| crystal | space group | theory | V/N [Å³/atom] | experiment |
|---|---|---|---|---|
| InBiSe₂I | R3m | r2SCAN+rVV10 | 32.6 | - |
| TiLuO₃Cl | C2/m | optB86b-vdW | 14.4 | - |
| Cu₂BaP₂ | I4/mmm | rev-vdW-DF2 | 17.9 | - |
| Pd₂LaH₇ | P4/mmm | DFT (PBE) | 10.0 | - |
| AlAsO₄ | P3₁21 | DFT (r2SCAN) | 13.7 | volume 13.63 Å³/atom (293 K, diffraction) |
| AlPS₄ | I222 | r2SCAN+rVV10 | 24.3 | AlPS4 (P222): volume 23.99 Å³/atom (diffraction) |
| TlAlO2 | R32 | DFT (r2SCAN) | 14.8 | TlAlO2 (R-3m): volume 14.90 Å³/atom (diffraction) |
| InK₂Sb₂ | C2/m | r2SCAN+rVV10 | 39.6 | - |
| PmTl6In | P4/mmm | DFT (r2SCAN) | 28.5 | - |
| BaGaSnH | P-3m1 | DFT (r2SCAN) | 24.3 | - |
| Al₄CaLi | R3̄m | DFT (r2SCAN) | 19.8 | - |
| HfCuTlSe₃ | Cmcm | hybrid DFT (HSE06) | 24.2 | - |